CoSe₄V₂ in C2/m, -1% [100] uniaxial strain by LDA => average volume per atom 16 A^3/atom
rocksalt ClTl by PBE => average volume per atom 35 A^3/atom; vs measured: ClTl (Pm-3m): volume 29.68 Å³/atom (diffraction)